At the r²SCAN level, GaRuSc [P-62m, no. 189] shows a theoretical band gap of 0.00 eV. According to WC, AlAgPtCu [F-43m, no. 216] has a formation energy of -0.31 eV per atom. At the GGA-PBEsol level, CuPt2La [Cmmm, no. 65] shows a density of states within about 0.4 eV of the Fermi level of 0.241 states/eV per atom and a highest zone-centre vibration of the computed cell of 177.0 cm⁻¹. At the MACE-MPA-0 (machine-learned potential) level, zirconium diantimonide (ZrSb2) [I4/mcm, no. 140] shows a lowest optical phonon at the zone centre (negative if imaginary) of 31.63 cm⁻¹. At the HSE level, gamma-titanium aluminide shows a density of states within about 0.2 eV of the Fermi level of 0.486 states/eV per atom and a mean Fermi velocity of 6.452 10⁵ m/s. At the HSE level, Mg2RuGa3 [R-3m] shows a density of states within about 0.2 eV of the Fermi level of 0.280 states/eV per atom, a shear modulus (Hill average) of 63.63 GPa, a Young's modulus (Hill average) of 158.2 GPa, an elastic constant C11 of 160.1 GPa, an elastic constant C12 of 56.02 GPa and an elastic constant C13 of 66.35 GPa. According to GGA-PBEsol, strontium disulfide (SrS2) [C2/c, no. 15] (remark: doubtful) has a static dielectric constant of 10.4. According to sX-LDA, BaHBrCl [Pm, no. 6] (biaxial ε_∥ = -0.5%, (001) plane) has a theoretical band gap of 5.71 eV. According to LDA, calcium zirconate (CaZrO3) [R-3, no. 148] has a volume of 13.1 Å³ per atom. Measurements on CaZrO3 (Pm-3m) find a volume of 12.99 Å³/atom (diffraction). At the HISS level, niobium gallium carbide MAX phase shows a density of states within about 0.2 eV of the Fermi level of 0.341 states/eV per atom. At the GGA-PBEsol level, Cu2LiKBr4 [I222, no. 23] (-1% uniaxial deformation along [010]) (remark: without LO-TO splitting) shows a highest zone-center phonon of 304 cm⁻¹. According to GGA-PBEsol, Y2CN2O2 [P-3m1, no. 164] (lattice parameters set to Lu2CN2O2 values) (remark: without LO-TO splitting) has a highest zone-center phonon of 2180 cm⁻¹. At the MS-PBEl level, PdZrGe [P-62m, no. 189] shows a density of states within about 0.2 eV of the Fermi level of 0.392 states/eV per atom. According to LDA, α-V2O5 [Pmmn] (+1.5% biaxial strain in the (100) plane) (remark: doubtful: it relaxed to a cell whose proportions differ from the given one's by over 8%) has a theoretical smallest direct gap of 1.906 eV. Measurements on unstrained V2O5 (Pmmn) find a smallest direct gap of 2.3 eV (powder, diffuse reflectance). At the HSE06+D3 level, SbSeCl [C2/m] (+2% biaxial strain in the (100) plane) shows a lowest optical phonon at the zone centre (negative if imaginary) of -63.55 cm⁻¹. At the PET-MAD-S 1.6 (machine-learned potential) level, Mg4KAs3 [R-3m, no. 166] shows a bulk modulus of 35 GPa. At the vdW-DF-C09 level, La4AsTe3 [Cmmm, no. 65] (remark: doubtful: it includes the strain energy of another functional's geometry) shows a formation energy of -1.62 eV per atom. At the HSEsol+SOC level, Pd2LaBaP2 [P-3m1, no. 164] (external pressure of 6 GPa) shows a volume of 20.7 Å³ per atom. At the r²SCAN level, Mo2Nb [Cmcm, no. 63] (remark: without LO-TO splitting) shows a highest zone-center phonon of 262 cm⁻¹. At the r²SCAN level, Cd6S2Te3Se [Cm, no. 8] shows a formation energy of -0.64 eV per atom. According to GGA-PBEsol, Cd2Pb2SeSTe2 [Pm, no. 6] has a volume of 27.0 Å³ per atom. According to r²SCAN, Mg2Pb3S3Se2 [R3m, no. 160] has a volume of 24.1 Å³ per atom. According to PBEsol+D4, CaK2H3F [Immm, no. 71] (biaxial ε_∥ = +1%, (001) plane) has an energy relative to the unstrained cell of 0.829 meV/atom and a mean in-plane stress, positive in tension of 0.695 GPa. At the r²SCAN level, SnCdTl2Te4 [I-42m, no. 121] shows a density of 5.615 g/cm³, a mean distance to the nearest neighbour of 2.930 Å, a lattice constant a of 6.394 Å, a lattice constant c of 16.64 Å and a mean distance from the Tl site to its 4 nearest neighbours of 3.353 Å.